When Pt incorporated on the Se sublattice (site 2 of 2) in ordered K0.5Rb1.5SeBr3Cl3 [R3m] (1 in 4) is calculated with PBE+D3(BJ), the lattice constant a is 7.272 Å, the lattice constant c is 35.21 Å, the mean distance from the doped site to its 6 nearest neighbours is 2.419 Å and the change in volume per atom is -0.933 %.
We ran DFT-r2SCAN on Sn incorporated on the Sb sublattice in a sheet of InSbSe2Te (25% Sn) (remark: doubtful) and found that its work function is 5.24 eV.
When a 2D sheet of WMo2Se6 [Cm] (1 layer) is calculated with DFT (LDA), the ionization energy is 5.59 eV.
In experiments on BiSbSe2Te (alloy, R-3m), the band gap is 0.16 eV (300 K, onset of infrared transmittance). We ran PBE0@PBE on BiSbSe2Te [C2/m] and found that its theoretical smallest direct gap is 1.113 eV.
We ran DFT-r2SCAN on WMnCo2P2 [Pmn21] and found that its net moment is 0.75 μB/atom.
When ordered Mg0.2Cd0.8Se [Cm] is calculated with DFT (LDA), the volume is 26.7 Å³/atom.
When SnBiSbTe4 [C2/m] is calculated with r2SCAN+rVV10, the mean spacing of the layers is 14.11 Å.
We ran DFT-r2SCAN on L10 CuNi [P4/mmm] and found that its bulk modulus is 196 GPa.
In experiments on SiO2 (amorphous), the ionisation energy is 9.4 eV. We ran DFT-PBE on a (110) slab of orthorhombic tridymite (SiO2) [C2221] (4.4 Å film) and found that its ionization energy is 8.47 eV.
When SnSSe [C2/m] is calculated with PET-MAD-S 1.6+D3(BJ) (machine-learned potential), the volume is 24.6 Å³/atom.
When NbMoN2 [P-6m2] is calculated with DFT-PBEsol, the lattice constant a is 2.932 Å, the lattice constant c is 5.447 Å, the density is 8.881 g/cm³, the mean distance to the nearest neighbour is 2.165 Å and the shortest distance between two atoms is 2.157 Å.
We ran DFT-r2SCAN on TaSi2 [P3112] and found that its density of states within about 0.4 eV of the Fermi level is 0.283 states/eV per atom.